First-principles data

- CaMgIn2 (Fm-3m): optPBE-vdW longitudinal sound velocity v_l (polycrystalline) 3.566 km s⁻¹, S-wave velocity of the polycrystalline material 1.941 km s⁻¹, Debye temperature from elastic constants 217.8 K
- WTaSi2 (P-6m2), at the lattice parameters of WMoSi2: DFT (PBEsol) bulk resistivity × MFP, basal plane 9.797 10⁻¹⁶ Ω m², out-of-plane (c-axis) ρλ product 11.22 10⁻¹⁶ Ω m²
- zincblende MgTe, uniaxially strained by +0.8% along [001]: mTASK theoretical E_g^dir 5.304 eV; vs measured: unstrained MgTe (F-43m): band gap = 3.5 eV (quoted in the Experimental column of Table 1)
- Co3NiRu4 (Im-3m), at the lattice parameters of Co3NiMn4: HSE06 hybrid DFT (remark: doubtful; without LO-TO splitting) highest optical phonon frequency at Γ 293 cm-1
- Ti2RuMoC4 (P2/m): HSE06 hybrid DFT (remark: doubtful: it includes the strain energy of another functional's geometry) ΔE_f -0.3 eV atom⁻¹
- Cd2OS (P3m1), at p = 1 GPa: r2SCAN+D3(BJ) theoretical energy gap 0.0 eV
- TiRu4Al3 (P4/mmm): SCAN ΔE_f -0.9 eV atom⁻¹
- GaAuBi2 (R3m), at p = 1.5 GPa: HSE06 hybrid DFT minimum optical phonon frequency ω_min at the Γ point (imaginary modes negative) 24.32 cm-1
- CeZrPd2Sb2 (C2/m), uniaxial [11-20] strain of +3%, laterally clamped: DFT (PBEsol) average nearest-neighbor distance ⟨d_NN⟩ 2.807 angstrom, shortest center-to-vertex distance in the Pd coordination polyhedron 2.693 angstrom, longest Pd–neighbour distance in the first coordination sphere 2.942 angstrom
- Mg5CdO6 (P-6m2): TASK theoretical E_g^dir 3.249 eV
- Zn2SeTe (R3m): HSE06 hybrid DFT (remark: doubtful: it includes the strain energy of another functional's geometry) ΔE (vs. P3m1 phase) -4.95 meV per atom
- FePdCu2 (P4mm): HSE06 hybrid DFT ΔE_f -0.1 eV atom⁻¹